ordered FeS0.5Se0.5 [P4mm, No. 99], nanosheet, 1 layer
functional: DFT (LDA)
remark: doubtful
work function φ: 4.6 eV

BeAl2O4 (beryllium aluminate) [P21/m, No. 11]
functional: DFT (LDA)
cell volume per atom: 10 Å3/atom
observed: BeAl2O4 (Pnma): volume = 8.12 Å³/atom (298 K, diffraction)

HfRu, thin (110)-oriented layer, about 11 Å thick
functional: DFT-PBE
DOS near EF (about ±0.2 eV): 0.585 states/eV per atom

rocksalt indium nitride, (0 0 1) face, 20.9 Å film
functional: DFT-PBE
remark: doubtful: it includes the strain energy of another functional's geometry
surface energy per unit area: 0.7 J/m^2

Cu3Al [P4/mmm], neutral Al-on-Cu antisite (site 2 of 2), 32-atom cell
functional: DFT-PBEsol
DOS near EF (about ±0.4 eV): 0.296 states/eV per atom

Mo2SSeTe2 [P3m1, No. 156], antimony-on-tellurium substitution (SbTe) (site 1 of 2), 1 in 8
functional: PET-OMAD-S (machine-learned potential)
remark: doubtful: it includes the strain energy of another functional's geometry
energy of substitution: 0.5 eV

CoRu [Cmcm]
functional: DFT-PBEsol
cell volume per atom: 12 Å3/atom

monoclinic gallium telluride, nanosheet, 2 layers
functional: PBE+D3(BJ)
calculated energy band gap: 0.9 eV
observed: GaTe (C2/m): band gap = 1.67 eV (nanostructure, 4 layers, room-temperature photoluminescence peak)

rocksalt lithium chloride, (1 1 0) face, 14.3 Å film
functional: optB88-vdW
surface energy per unit area: 0.6 J/m^2

CoFe [R-3m], (11-20) surface, 6.3 Å film
functional: DFT-PBE
surface energy per unit area: 2.4 J/m^2

BiSbSeTe2, P substituting for Te (site 2 of 4) in a sheet, 1 in 8
functional: PBE+D3(BJ)
remark: doubtful
work function φ: 5.1 eV

ordered LaMg0.75Zn0.25 [Im-3m, No. 229]
functional: DFT-PBE
cell volume per atom: 30 Å3/atom

SnPbS2 [P4/mmm, No. 123]
functional: DFT-PBEsol
lattice parameter a: 4.122 Å
unit-cell edge length c: 5.824 Å
crystal density: 6.545 g/cm3
mean NN distance: 2.912 Å
minimum interatomic distance: 2.912 Å
observed: SnPbS2 (teallite, Pnma): density = 6.36 g/cm³

CuPt-ordered Ga0.5Al0.5As [R3m, No. 160], neutral interstitial arsenic (As_{i}), 28-atom cell
functional: SCAN
net spin magnetisation per cell: 1 μ_B
largest local magnetic moment (spin contribution): 0.141 μ_B

YAlInN3 [P3m1], (11-20) surface, 8.1 Å film
functional: DFT-PBE
remark: doubtful: it includes the strain energy of another functional's geometry
surface energy per unit area: 1.7 J/m^2

ordered InTe0.5S0.5 [Pmn21, No. 31], (1 0 0) face, 4.2 Å film
functional: DFT-HSE06
calculated smallest valence-to-conduction band gap at the same k-point: 1.805 eV

Al2InGa3N6 [C2/m, No. 12]
functional: DFT-PBE
remark: doubtful
mean clamped-ion dielectric constant: 7.551
isotropically averaged refractive index n(λ → ∞): 2.748

Pb2SSe [R-3m], I substituting for Se, 1 in 7
functional: DFT-PBE
remark: doubtful
energy of substitution: 0.1 eV

SrPtSi [P213], (001) surface, 6.5 Å film
functional: DFT-PBEsol
DOS near EF (about ±0.2 eV): 0.445 states/eV per atom

HfIrSi2 [Pmn21], (100) surface, 8.1 Å film
functional: DFT-PBE
work function φ: 4.5 eV

sulvanite copper niobium sulfide [P-43m, No. 215], chlorine-on-sulfur substitution (ClS), 25% Cl
functional: DFT-PBEsol
lattice parameter a: 5.436 Å
average bond length at the dopant site (4 nearest neighbors): 2.750 Å
volume change per atom: 0.761 %

CaTaFe4 [F-43m, No. 216], hafnium-on-tantalum substitution (HfTa), 1 in 4
functional: PET-OMat-S (machine-learned potential)
energy of substitution: -0.5 eV

CoNiO2 [R-3m]
functional: DFT-PBEsol
remark: not the ground state
lattice parameter a: 2.852 Å
unit-cell edge length c: 15.04 Å

hexagonal La2O3 [P-3m1]
functional: r2SCAN+D3(BJ)-ATM
cell volume per atom: 16 Å3/atom
observed: La2O3 (Ia-3): volume = 18.62 Å³/atom (diffraction)

NaYF4 (sodium yttrium fluoride) [R-3m, No. 166], (11-20) face, 7.7 Å film
functional: DFT-r2SCAN
remark: doubtful: it includes the strain energy of another functional's geometry
surface energy per unit area: 0.6 J/m^2

rocksalt lead selenide, (0 0 1) face, 15.4 Å film
functional: WC
remark: doubtful: it includes the strain energy of another functional's geometry
surface energy per unit area: 0.3 J/m^2

WSiC2 [P3m1], Sb substituting for W (site 1 of 2), 1 in 8
functional: DFT (LDA)
remark: doubtful: it includes the strain energy of another functional's geometry
energy of substitution: 2.6 eV

Ni2Al5 [P63/mmc, No. 194], platinum-on-nickel substitution (PtNi) (9-fold site), 1 in 8
functional: DFT (LDA)
remark: doubtful: it includes the strain energy of another functional's geometry
energy of substitution: -0.5 eV

orthorhombic NaTaO3 [Pnma], (001) surface, 5.5 Å film
functional: DFT-PBEsol
valence band maximum below the vacuum level: 6.1 eV

antifluorite lithium selenide, chlorine-on-selenium substitution (ClSe), 1 in 16
functional: DFT-HSE06
calculated largest Eg near the Fermi energy: 3.589 eV
calculated energy separation between the highest filled and lowest empty states: 0.000 eV

N-melilite La2Si3N4O3, (1 0 0) face, 3.9 Å film
functional: HSE03
calculated energy band gap: 3.5 eV

2H-gold, substitutional platinum dopant (PtAu), 1 in 36
functional: DFT-PBE
DOS near EF (about ±0.4 eV): 0.288 states/eV per atom